DFT results

As measured, ScVO4 (I41/amd) has an optical gap of 3.49 eV (77 K, lowest band of the luminescence excitation spectrum). We ran PBEsol+U on scandium vanadate (#63) and found that its computed Eg (direct) is 3.182 eV.
When BiSeCl (P21/m) is calculated with HSE06+D3(BJ), the computed Eg (direct) is 2.179 eV.
When AgAl2Se3I (#8) is calculated with DFT-HSE06, the computed Eg (direct) is 2.494 eV and the hole effective mass (harmonic mean over directions) is 0.999 m_e.
When Ag2GeSeTe2 (#36) is calculated with GW (G₀W₀@r²SCAN), the computed Eg (direct) is 0.575 eV.
We ran HSE12s on LiRbKAs (F-43m) and found that its computed Eg (direct) is 0.652 eV.
When SrBi2O4 (C2/m) (-0.75% biaxial strain in the (100) plane) is calculated with PBE0+SOC, the computed Eg (direct) is 4.385 eV.
When In5AlSb6 (#25) is calculated with MGGAC, the computed Eg (direct) is 1.335 eV.
When TlIn3H4S4 (#1) is calculated with HSE06+D3(BJ), the computed Eg (direct) is 2.206 eV.
When Ti3GeO8 (Pmmm) (on the lattice of Sn3GeO8) is calculated with evGW@r²SCAN, the computed Eg (direct) is 2.841 eV.
In the lab, CdZn3O4 (alloy, P63mc) shows a band gap of 2.46 eV (film, near-band-edge luminescence). We ran DFT-HSE06 on CdZn3O4 (P-4m2) (+1% uniaxial strain along [001]) and found that its computed Eg (direct) is 1.808 eV, its elastic strain energy is 0.224 meV atom⁻¹ and its uniaxial stress σ (positive in tension) is 0.571 GPa.
In the lab, unstrained CdS (hexagonal, P63mc) shows a band gap of 2.42 eV. When hexagonal cadmium(II) sulfide (+2% [11-20] uniaxial strain, lateral dimensions fixed) is calculated with DFT-HSE06, the computed Eg (direct) is 1.924 eV.
We ran DFT-HSE06 on Zn3S2Te (#44) and found that its computed Eg (direct) is 2.205 eV.
We ran r²SCAN50 on In3AlP3Sb (#25) (+3% (100) biaxial strain) and found that its computed Eg (direct) is 2.963 eV, its elastic strain energy is 21.43 meV atom⁻¹ and its direction-averaged in-plane stress σip (positive for tension) is 4.342 GPa.
Experiment gives unstrained ZnSnAs2 (I-42d) a band gap of 0.7 eV (polycrystal, thermal gap from Arrhenius slope of high-temperature conductivity). We ran TASK on chalcopyrite zinc tin arsenide (uniaxial [001] strain of -1.6%) and found that its computed Eg (direct) is 0.765 eV.
We ran DFT-HSE06 on KLi2Sb (#160) and found that its computed Eg (direct) is 1.022 eV.
We ran HSE06+D3(BJ) on lithium fluorosulfonate (#12) (-0.75% (001) biaxial strain) and found that its computed Eg (direct) is 8.222 eV, its elastic strain energy is 0.249 meV atom⁻¹ and its direction-averaged in-plane stress σip (positive for tension) is -0.411 GPa.
When Sr5SeS3Te (Cm) is calculated with RS-DDH, the computed Eg (direct) is 3.781 eV.
We ran evGW@r²SCAN on ZnGeO3 (R-3) (on the lattice of ZnHfO3) and found that its computed Eg (direct) is 3.177 eV.
When Ga4C3 (#166) (+0.8% (0001) biaxial strain) is calculated with HISS, the computed Eg (direct) is 2.775 eV, the elastic strain energy is 2.176 meV atom⁻¹ and the direction-averaged in-plane stress σip (positive for tension) is 3.553 GPa.
When PbHgZn2S4 (#160) (with the lattice vectors of CdHgZn2S4) is calculated with DD-RSH-CAM+SOC, the computed Eg (direct) is 2.254 eV.
We ran DFT-HSE06 on Sr2YAuO6 (#225) and found that its computed Eg (direct) is 3.590 eV.
We ran WC on BaSrLa4Cd2O10 (I422) (on the lattice of BaSrLa4Zn2O10) and found that its computed Eg (direct) is 2.744 eV.
When CaTiF6 (Fm-3m) (+2% uniaxial strain along [110]) is calculated with DFT-HSE06, the computed Eg (direct) is 7.044 eV.
We ran DFT-HSE06 on GaAl2As3 (#156) (+1.6% (11-20) biaxial strain) and found that its computed Eg (direct) is 1.729 eV.
We ran HISS on Cd6HfO8 (#225) and found that its computed Eg (direct) is 2.516 eV, its hole effective mass (harmonic mean over directions) is 0.776 m_e, its G_VRH is 51.84 GPa, its Young's modulus E in the Hill approximation is 138.1 GPa, its elastic tensor component C11 is 195.2 GPa and its elastic tensor component C12 is 108.0 GPa.
We ran HSE06+D3(BJ) on HfZrSnSe6 (#149) and found that its computed Eg (direct) is 0.651 eV and its hole effective mass (harmonic mean over directions) is 0.393 m_e.
We ran DFT (LDA) on SrK2SiS3Se (#1) and found that its computed Eg (direct) is 2.974 eV.
We ran M06-2X on MgCd2ZnSe4 (#160) (with the lattice vectors of MgCd2ZnS4) and found that its computed Eg (direct) is 4.914 eV.
We ran DD-r²SCANH on BeMgZn2S4 (P-42m) (-1.5% biaxial strain in the (100) plane, other dimensions held) and found that its computed Eg (direct) is 4.980 eV.
When Tl2PdHgF6 (#12) is calculated with mBEEF, the computed Eg (direct) is 1.941 eV.
We ran DFT-HSE06 on FrYSe2 (R-3m) (+1.6% uniaxial strain along [11-20], other dimensions held) and found that its computed Eg (direct) is 3.000 eV, its elastic strain energy is 1.756 meV atom⁻¹ and its uniaxial stress σ (positive in tension) is 1.038 GPa.
We ran DD-PBE0 on RaSrSTe (R3m) and found that its computed Eg (direct) is 3.390 eV.